Computed values

ordered Mg<sub>0.5</sub>Zn<sub>0.5</sub>O (P-6m2), -2% biaxial strain in the (0001) plane | HSE06@PBE | calculated band gap: 3.22 eV [measured: Mg0.5Zn0.5O (alloy): band gap = 4.5 eV (film)]
HfTi<sub>2</sub>CN<sub>2</sub> (P-3m1) | PET-OMat-S (machine-learned potential) (remark: without LO-TO splitting) | highest optical phonon frequency at Γ: 624 cm-1
TiWAl6 (P4/mmm) | PBEsol | room-temperature resistivity: 46.6 μΩ-cm
LiBeSb (P4/nmm) | PET-OMat-S (machine-learned potential) | volume: 18.0 Å^3/atom [measured: LiBeSb (P63mc): volume = 16.78 Å³/atom (diffraction)]
wurtzite AlN (P6<sub>3</sub>mc), at 3 GPa | MEAM (force field) | volume: 10.3 Å^3/atom [measured: AlN (P63mc) at ambient pressure: volume = 10.43 Å³/atom (diffraction)]
zinc-blende InP | r2SCAN | volume: 25.7 Å^3/atom [measured: volume = 25.41 Å³/atom (diffraction)]
rock-salt LiCl (Fm-3m), at 2.5 GPa | PET-OMAD-S (machine-learned potential) | polycrystalline longitudinal sound velocity: 5.815 km/s | speed of sound (shear waves, polycrystal): 3.377 km/s | elastic-constant Debye temperature T<sub>D</sub>: 449.3 K [measured: LiCl (Fm-3m) at ambient pressure: Debye temperature = 420 K; LiCl (rock salt, Fm-3m) at ambient pressure: longitudinal speed of sound = 5.17 km/s (300 K, Hill average of measured single-crystal constants, ultrasonic pulse), transverse speed of sound = 3.052 km/s (295 K, Hill average of single-crystal constants, ultrasonic pulse)]
CdHgS2 (P3m1) | LDA | volume: 24.4 Å^3/atom
akimotoite (MgSiO<sub>3</sub>) | PBEsol | m<sub>e</sub>*: 0.39 m_0
sinoite (Si<sub>2</sub>N<sub>2</sub>O) | PBEsol | elastic-constant Debye temperature T<sub>D</sub>: 830.7 K
rock-salt ScSb (Fm-3m), at 6 GPa | r2SCAN | electron-phonon coupling constant λ: 0.096 | electron MFP at room temperature: 33.94 nm
B2 CaPd | rSCAN (remark: doubtful) | average Fermi velocity: 4.880 10⁵ m/s
ordered Cd<sub>0.5</sub>Hg<sub>0.5</sub>Te (P3m1) | B3PW91 | calculated E<sub>g</sub>^dir: 0.804 eV
HfTaTi<sub>2</sub>N<sub>4</sub> (I-4m2) | PBEsol | formation energy per atom: -1.70 eV atom⁻¹
MoTi2CN2 (I4mm, no. 107) | PBEsol | volume: 9.7 Å^3/atom
B2 CoAl (Pm-3m) | PW91 | volume: 11.7 Å^3/atom
WHfC<sub>2</sub> (P-6m2) | WC | formation energy per atom: -0.30 eV atom⁻¹
H-phase Ti<sub>2</sub>AlN, +0.5% biaxial strain in the (0001) plane | LDA | calculated band gap: 0.00 eV [measured: unstrained Ti2AlN (MAX phase, P63/mmc): band gap = 0 eV (a metal, no gap)]
ordered AlAs<sub>0.5</sub>Sb<sub>0.5</sub> (P-4m2), -2% biaxial strain in the (001) plane | PBEsol+SOC (remark: without LO-TO splitting) | highest optical phonon frequency at Γ: 367 cm-1
O3-type NaCoO<sub>2</sub>, at 5 GPa | PET-OMAD-S (machine-learned potential) | κ<sub>l</sub>,avg (300 K): 36.51 W/m-K | κ<sub>L</sub> perpendicular to c at room temperature: 48.03 W/m-K | c-axis lattice thermal conductivity at room temperature: 13.46 W/m-K | Tr(κ<sub>L</sub>)/3 at room temperature with zero isotopic mass variance: 36.53 W/m-K [measured: NaCoO2 (R-3m) at ambient pressure: thermal conductivity = 37 W/(m K) (in the basal plane, 300 K)]
zinc-blende ZnS (F-43m), at 12 GPa | PBEsol+D3 | calculated E<sub>g</sub>^dir: 3.093 eV [measured: ZnS (zincblende, F-43m) at ambient pressure: band gap = 3.68 eV (300 K)]
C (Fd-3m), at 5 GPa | GW (G0W0 from PBE) | calculated band gap: 5.57 eV [measured: C (diamond, Fd-3m) at ambient pressure: band gap = 5.45 eV]
TiAg (P4/nmm) | PET-OMat-S (machine-learned potential) | volume: 17.2 Å^3/atom [measured: TiAg (P4/mmm): volume = 17.17 Å³/atom (diffraction)]
rhombohedral KNbO<sub>3</sub> (R3m), -0.75% biaxial strain in the (0001) plane | PBEsol (remark: without LO-TO splitting) | highest optical phonon frequency at Γ: 576 cm-1 [measured: unstrained KNbO3 (R3m): highest zone-centre phonon = 600 cm⁻¹ (A1(TO) frequency)]